Calculated properties

| formula | space group | method | volume [Å³ per atom] | measured |
|---|---|---|---|---|
| CsCuMgTe2 | Cccm | r2SCAN+rVV10 | 31.1 | - |
| strontium platinum sulfide SrPtS | No. 36 | DFT-r2SCAN | 24.6 | - |
| calcium gallium aluminum oxide CaGaAlO₄ | No. 74 | DFT-HSE06 | 11.2 | - |
| sodium strontium arsenide NaSrAs | No. 189 | DFT-r2SCAN | 27.1 | volume = 27.04 Å³/atom (diffraction) |
| lithium calcium aluminum nitride LiCaAl₃N₄ | No. 88 | DFT-r2SCAN | 11.1 | volume = 11.13 Å³/atom (293 K, diffraction) |
| ClO₂₈Re₇Sr₄ | No. 3 | DFT-r2SCAN | 21.8 | - |
| barium silver antimonide BaAg₄Sb₂ | No. 65 | DFT-PBEsol | 23.8 | - |
| Si2ClF3 | Cm | r2SCAN+rVV10 | 19.3 | - |